Formula; Space group; Case; expt.; Functional; Remark; Cell volume per atom [Å3/atom]
FeV2InN; P4/mmm, tetragonal; -; -; PBEsol; -; 12.1
CuCrO4; Cmcm, orthorhombic; uniaxial strain ε = -0.8% along [100]; -; r2SCAN; doubtful: this method may have relaxed the cell to another structure than the given one; 11.6
Mn4N; Pm-3m, cubic; uniaxial strain ε = +1.6% along [111]; unstrained Mn4N (Pm-3m): volume = 11.57 Å³/atom (diffraction); r2SCAN; doubtful; 12.7
SrBi2O6; P-31m, trigonal; at a pressure of 2.5 GPa; SrBi2O6 (P-31m) at ambient pressure: volume = 15.77 Å³/atom (diffraction); HSE06; -; 15.5
KNdSe2; R-3m; -; -; PBEsol; -; 29.9
MoO3; Cmcm, orthorhombic; -1.6% equibiaxial strain in (100); unstrained MoO3 (Pnma): volume = 12.69 Å³/atom (diffraction); LDA; -; 11.5
NbRu4Al3; Cmmm, orthorhombic; +0.8% equibiaxial strain in (100); -; r2SCAN; -; 14.1
FeCo3Ge; Cmcm, orthorhombic; at a pressure of 6 GPa; -; SevenNet-l3i5 (machine-learned potential); -; 11.2